First-principles data

LaGe (F-43m, No. 216) by DFT-PBEsol -> atomic volume 38 Å³/atom [experimental value: LaGe (Cmcm): volume 26.46 Å³/atom (diffraction)]